K4(H3AsO4)(HSO4)2(SO4) [P-1] / r²SCAN shifted to the HSE06 gap / static refractive index n(0) 1.52 / clamped-ion dielectric permittivity ε(∞) 2.30 / n at 589 nm 1.53 / long-wavelength birefringence 0.025 / refractive-index anisotropy at 589 nm 0.026 / Abbe number 81
YLaSr2Se4 [P2/m, #10] / r²SCAN+rVV10 / orbital-resolved DOS at EF for Sr 4d (eV⁻¹ per Sr atom) 0.34 / orbital-resolved DOS at EF for La 5d (eV⁻¹ per La atom) 0.98 / orbital-resolved DOS at EF for La 4f (eV⁻¹ per La atom) 0.17 / orbital-resolved DOS at EF for Y 4d (eV⁻¹ per Y atom) 1.01 / orbital-resolved DOS at EF for Se 4p (eV⁻¹ per Se atom) 0.061
Zr2Sc2N3 [C2/m, #12] / r2SCAN / average Bader charge of Sc 1.67 e / average Bader charge of Zr 1.28 e / average Bader charge of N -1.97 e
AgPt3Pd4 [C2/m, #12] / r2SCAN / orbital-resolved DOS at EF for Pd 4d (eV⁻¹ per Pd atom) 1.25 / orbital-resolved DOS at EF for Pt 5d (eV⁻¹ per Pt atom) 1.51 / orbital-resolved DOS at EF for Ag 4d (eV⁻¹ per Ag atom) 0.18
CrNb3S6 [P6322] / r2SCAN / net spin moment 0.30 μ_B/atom [measured: saturation moment per atom 0.268 μB (sqrt3 x sqrt3 Cr-intercalated 2H-NbS2, single crystal, 2 K, M(H) magnetometry)]
GaInAgMg [R3m, #160] / r2SCAN / ε″ (interband, 3 eV) 17 / ε″ (interband, 5 eV) 2.3
Cd2AgK3Cl9 [P-3m1, #164] / HSE06 / maximum absolute local magnetic moment on Ag (atomic-sphere integration) 0.31 μ_B
Y4Sb2PTe [P2/m] / r²SCAN+rVV10 / ⟨V_Bader⟩(Y) 16.4 Å^3 / ⟨V_Bader⟩(Sb) 40.8 Å^3 / ⟨V_Bader⟩(P) 34.2 Å^3 / ⟨V_Bader⟩(Te) 39.2 Å^3
In2HgTe2 [P21/m, #11] / r²SCAN+rVV10 / ε″ (interband, 0.5 eV) 31 / ε″ (interband, 0.75 eV) 23 / ε″ (interband, 1 eV) 11 / ε″ (interband, 1.25 eV) 10 / ε″ (interband, 1.5 eV) 13 / ε″ (interband, 2 eV) 16
Sc3RhGa2 [P4/mmm] / r2SCAN / elastic shear modulus 38.8 GPa / modulus of elasticity 103 GPa / Poisson's ratio (μ) 0.33 / density 5.82 g cm⁻³ / modulus of hydrostatic compression 101 GPa / AU 2.7
CaNi2O5 [Pmmn, #59] / r²SCAN+U / m*h,a 0.66 m0 / hole effective mass along c 17 m0 / hole mass along the b-axis 20 m0
PrSI [R-3m, #166] / r²SCAN+rVV10 (remark: 4f levels left out) / energy above the convex hull 0.0 meV atom⁻¹ / density 4.82 g cm⁻³ / spin-orbit-corrected formation energy per atom -2.068 eV atom⁻¹ [measured: density 4.88 g/cm³ (rhombohedral, X-ray density)]